Calculations on a (100)-oriented surface of Hf2IrCo2 (space group P4/mbm) (9.9 Å film) with hybrid DFT (HSE06) yield a near-EF spin polarization of 31.19 % and a maximum site-projected spin moment of 2.141 μ_B.
With DFT-PBEsol, we obtain for Ir2Pd3 (space group R-3m) an average DOS within approximately ±0.2 eV of the Fermi level of 1.273 states/eV per atom, a GH of 111.8 GPa, an aggregate Young's modulus Y (VRH) of 293.9 GPa, an elastic stiffness constant C11 of 460.9 GPa, an elastic stiffness constant C12 of 195.9 GPa and an elastic stiffness constant C13 of 157.6 GPa.
With DFT-PBEsol, we obtain for Cu substituting for Ir in IrSb (space group P63/mmc) (1 in 24) a substitution energy E_sub of 0.10 eV.
With r2SCAN+rVV10, we obtain for a (001) film of GaBr2 (about 10 Å thick, with I for the outermost Br) an E_vac − E_VBM of 6.51 eV.
With DFT (r2SCAN), we obtain for ScNbCo2Sb2 (space group Pmn21) a formation energy from the elements of -0.64 eV/atom.
Experiment gives Ag2Mo2O7 (P-1) a = 6.095, b = 7.501, c = 7.681 Å (single crystal, single-crystal XRD, on the paper's own axes). Calculations on Ag2Mo2O7 (space group P-1) with hybrid DFT (HSE06) (remark: doubtful: this method may have relaxed the cell to another structure than the given one) yield a cell parameter a of 6.037 Å, a b of 7.682 Å and a c of 7.699 Å.
Calculations on a mercury substitutional on indium (Hg_{In}) in Mg2InPN4 (space group Pmn21) (1 in 8) with r2SCAN+D3(BJ)-ATM yield a M_tot per cell of 1 μ_B and a maximum site-projected spin moment of 0.346 μ_B.
Calculations on a (010)-oriented surface of α-RuP4 (space group P21/c) (4.7 Å film) with EV93 yield an E_vac − E_VBM of 4.97 eV.
With DFT (LDA), we obtain for a neutral hydrogen interstitial defect (H_{i}) in AsP3 (space group R3) (36-atom cell, As-rich) (remark: doubtful: it includes the strain energy of another functional's geometry) a defect formation energy of 0.61 eV.
Calculations on an yttrium substitutional on platinum (Y_{Pt}) in half-Heusler TiPtGe (1 in 8) with WC yield a calculated energy of the lowest unoccupied state relative to the highest occupied state of 0.000 eV.
Calculations on YLu2AlN (space group P4/mmm) with DFT (LDA) yield a reflectance at 589 nm of 55.63 %, a n(589 nm) of 4.523, an imaginary part of the refractive index at 589 nm of 3.205, a n(193 nm) of 1.248 and an imaginary part of the refractive index at 193 nm of 1.678.
Calculations on a (110) film of CdSnSb2 (about 14 Å thick, with P for the outermost Sb) with DFT-PBEsol yield an E_vac − E_VBM of 4.67 eV.
Calculations on In6Ga2TeSe5S2 (space group Cm) with HSE06+D3(BJ) yield a calculated E_gap of 1.00 eV.
Calculations on a neutral Sr vacancy in SrPdRhGe2 (space group P4/nmm) (30-atom cell, from the pure elements) with DFT (r2SCAN) yield a defect formation energy of 3.61 eV.
Calculations on Ca5Li (space group P-1) with HISS yield a calculated E_gap of 0.00 eV.
With r2SCAN+D3(BJ)-ATM, we obtain for an antimony substitutional on nitrogen (Sb_{N}) (site 5 of 5) in In4GaN5 (space group R3m) (1 in 15) a substitution energy E_sub of 3.88 eV.
Calculations on a neutral Nb vacancy in NbWMo2 (space group Fm-3m) (32-atom cell) with BEEF-vdW yield an average DOS within approximately ±0.4 eV of the Fermi level of 0.669 states/eV per atom.
Calculations on the (10-10) surface of Hf3Ir2RhAl3 (space group P-62m) (18.6 Å film) with DFT (LDA) (remark: doubtful: it includes the strain energy of another functional's geometry) yield a surface energy of 2.64 J/m^2.
Calculations on a neutral niobium antisite on the titanium site (Nb_{Ti}) in Ti2NbAl9 (space group I4/mmm) (48-atom cell) with hybrid DFT (HSE06) yield an average DOS within approximately ±0.4 eV of the Fermi level of 0.257 states/eV per atom.
Calculations on a zirconium substitutional on platinum (Zr_{Pt}) (next to 3 Pt and 3 Te) in mitrofanovite Pt3Te4 (1 in 12) with DFT (r2SCAN) yield a cell parameter a of 4.023 Å, a c of 37.46 Å, an average distance from the impurity site to the 6 nearest atoms of 2.799 Å and a relative change in volume per atom of 2.076 %.
With DFT-PBEsol, we obtain for a neutral vacancy on the hafnium sublattice (V_{Hf}) in HfTiN2 (space group I41/amd) (32-atom cell) (remark: doubtful) an imaginary part of the refractive index at 589 nm of 1.530.
In experiments on CaF2 (Fm-3m), the volume is 13.58 Å³/atom (diffraction). With hybrid DFT (HSE06), we obtain for alpha-CaF2 a volume per atom of 13.7 Å^3/atom.
With AM05, we obtain for a neutral Au vacancy (next to 11 Au, 1 Ba and 1 Zn) in BaAu11Zn (space group P-1) (26-atom cell, from the pure elements) (remark: doubtful: it includes the strain energy of another functional's geometry) a defect formation energy of 1.08 eV.
With DFT-PBEsol, we obtain for La3Au2As4 (space group C2/m) an average DOS within approximately ±0.2 eV of the Fermi level of 0.331 states/eV per atom, a GH of 29.58 GPa, an aggregate Young's modulus Y (VRH) of 78.73 GPa, a Voigt-Reuss-Hill Poisson ratio ν_VRH of 0.331, a vL (polycrystal) of 3.693 km/s and a polycrystalline transverse sound velocity of 1.857 km/s.
With DFT (r2SCAN), we obtain for the (110) surface of La2Se3 (space group P21/m) (11.3 Å film) a surface energy of 0.62 J/m^2.
With r2SCAN+rVV10, we obtain for a (100)-oriented surface of KNa2CrO4 (space group I-42m) (14.4 Å film) a maximum site-projected spin moment of 0.846 μ_B.
Calculations on a (010)-oriented surface of GaNbO4 (space group Pnc2) (4.7 Å film) with hybrid DFT (HSE06) yield an electron affinity χ of 4.63 eV.
With BEEF-vdW, we obtain for NiPt3Cu12 (space group Im-3m) an average DOS within approximately ±0.4 eV of the Fermi level of 0.523 states/eV per atom.
With HISS, we obtain for AuSnSb2 (space group I-42d) an average DOS within approximately ±0.2 eV of the Fermi level of 0.453 states/eV per atom.
With DFT (r2SCAN), we obtain for RhAuGa3 (space group C2/m) a volume per atom of 16.8 Å^3/atom.
With r2SCAN+rVV10, we obtain for a neutral Pt vacancy (site 5 of 5) in Hf3FePt12 (space group P4/mmm) (32-atom cell) an average DOS within approximately ±0.4 eV of the Fermi level of 0.370 states/eV per atom, a near-EF spin polarization of -16.48 %, a M_tot per cell of 9.739 μ_B and a maximum site-projected spin moment of 3.696 μ_B.
With DFT (r2SCAN), we obtain for a (010)-oriented surface of MgCd2ZnO4 (space group C2/m) (4.7 Å film) a work function φ of 4.67 eV.